Computed values

| formula | symmetry | system | lab value | theory | remark | result |
|---|---|---|---|---|---|---|
| ordered In0.5Ga0.5P0.5Sb0.5 | R3m | (11-20) facet, 4.2 Å slab | - | PBEsol | - | ionisation energy 5.22 eV |
| NiFe | R-3m | - | Fe0.5Ni0.5 (alloy, Fm-3m): ordered moment 2.6 μB (for Fe, neutron diffraction and magnetometry) | LDA | - | density of electronic states g(E) within roughly 0.2 eV on either side of the Fermi level 0.962 states/eV per atom; average v_F 3.391 10⁵ m/s; spin polarization near E_F -38.18 %; largest single-site spin moment (m_max) 2.369 μ_B |
| beta-gallia | - | (100) facet, 6.0 Å slab | electron affinity 4 eV (single crystal, (100) face, photoemission spectroscopy) | r2SCAN | - | E_vac − E_CBM 4.50 eV |
| ScIn2N3 | Cmc21 | (100) surface, 16.0 Å film | - | HSEsol | - | theoretical energy gap 2.16 eV |
| HfPdBi | I4mm | (110) surface, 14.3 Å film | - | PBE | - | mean nearest-neighbour distance 2.837 Å; slab thickness between the outermost nuclei 12.29 Å; minimum distance between any two atoms 2.616 Å |
| ordered Ge0.5SiSn0.5C | Cm | - | - | PBEsol | - | density of electronic states g(E) within roughly 0.2 eV on either side of the Fermi level 0.114 states/eV per atom |
| scandium(III) oxide | C2/m | (100) facet, 11.3 Å slab | - | PBE | - | E_vac − E_CBM 2.56 eV |
| rhombohedral elemental bismuth | R-3m | (11-20) facet, 6.9 Å slab | - | PBE | - | mean nearest-neighbour distance 2.951 Å; slab thickness between the outermost nuclei 4.301 Å; minimum distance between any two atoms 2.855 Å |
| ordered Ba0.5Sr0.5Au5 | P6/mmm | - | - | PBEsol | doubtful: the cell and its end members may not have kept one structure | mixing enthalpy with respect to P6/mmm BaAu5 and P6/mmm SrAu5 1.183 meV atom⁻¹ |
| InGaTe5 | I-4 | - | - | PBEsol | - | volume 31.7 Å^3/atom |
| SrSiN2 | Cmce | - | - | PBE | doubtful: it includes the strain energy of another functional's geometry | formation enthalpy -1.18 eV/atom |
| GaB2N3 | Imm2 | (100) surface, 5.4 Å film | - | r2SCAN | - | mean nearest-neighbour distance 1.557 Å; slab thickness between the outermost nuclei 4.161 Å; minimum distance between any two atoms 1.455 Å |
| HgCd2S2Se | P3m1 | (11-20) facet, 4.2 Å slab | - | PBE+D3(BJ) | - | E_vac − E_CBM 3.94 eV |
| Na4Br3F | Pm-3m | - | - | PET-MAD-S 1.6 (machine-learned potential) | - | bulk modulus 25 GPa |
| WMoN | I4_1md | (110) facet, 4.5 Å slab | - | PBEsol | - | γ_surf 3.08 J m⁻² |
| Y4P2Se3 | P-43m | - | - | PET-MAD-S 1.6 (machine-learned potential) | - | volume 32.0 Å^3/atom |
| ordered GaTe0.25Se0.25S0.5 | - | 2D sheet | - | PBEsol | doubtful | E_vac − E_CBM 4.19 eV |
| Ta2NbSi6 | - | (001) surface slab, thickness ≈ 13 Å, indexed as {0001} in the underlying hexagonal cell, Hf substituted for the outermost Ta | - | PBEsol | - | density of electronic states g(E) within roughly 0.2 eV on either side of the Fermi level 0.580 states/eV per atom |
| Sn5SiGe6 | P31m | - | - | PET-MAD-S 1.6 (machine-learned potential) | - | formation enthalpy 0.04 eV/atom |
| ordered Sn0.25Ge0.625Si0.125 | I-4 | - | - | RPBE | - | theoretical energy separation between the highest filled and lowest empty states 0.126 eV |
| ordered In0.5Al0.5N | R3m | (11-20) facet, 6.6 Å slab | - | PBEsol | - | γ_surf 1.58 J m⁻² |
| HfZr2CN2 | P-3m1 | (10-10) facet, 11.2 Å slab | - | PBE | doubtful: it includes the strain energy of another functional's geometry | γ_surf 2.68 J m⁻² |
| TaWS4 | P-3m1 | - | - | r2SCAN | - | density of electronic states g(E) within roughly 0.4 eV on either side of the Fermi level 0.317 states/eV per atom |
| ordered AlAs0.125P0.125Sb0.75 | Amm2 | - | - | PBEsol | - | electron effective mass 0.19 m_0 |